Calculated properties

Calculations on La2Pd4ZnAs3 [P-4m2] with r2SCAN yield a K0 of 113 GPa.
With r2SCAN, we obtain for Co6Al5Si [Cmmm] a K0 of 193 GPa.
With r2SCAN, we obtain for CaRu2C2 [Fddd] a K0 of 205 GPa.
Calculations on Ba2AgAu4Zn3 [P-4m2] with r2SCAN yield a K0 of 66 GPa.
Calculations on LaIr5 [P6/mmm] with r2SCAN yield a K0 of 240 GPa.
With r2SCAN+rVV10, we obtain for CaSb2 (calcium diantimonide) [P21/m] a K0 of 38 GPa. When CaSb2 (P21/m) is measured, the bulk modulus is 34.7 GPa (powder, synchrotron X-ray diffraction in a diamond anvil cell).
Calculations on Ta4ZnC3 [P63/mmc] with r2SCAN yield a K0 of 244 GPa.
Calculations on ScHfSnC [P-6m2] with r2SCAN yield a K0 of 122 GPa.
Calculations on YSc2Ga9 [P4/mmm] with r2SCAN yield a K0 of 79 GPa.
Calculations on Ba2Mg12Ga7 [P-3] with r2SCAN yield a K0 of 43 GPa.
Calculations on YTiN2 [R-3m] with r2SCAN yield a K0 of 221 GPa.
Calculations on Cu2WTe4 [I-42m] with r2SCAN+rVV10 yield a K0 of 26 GPa.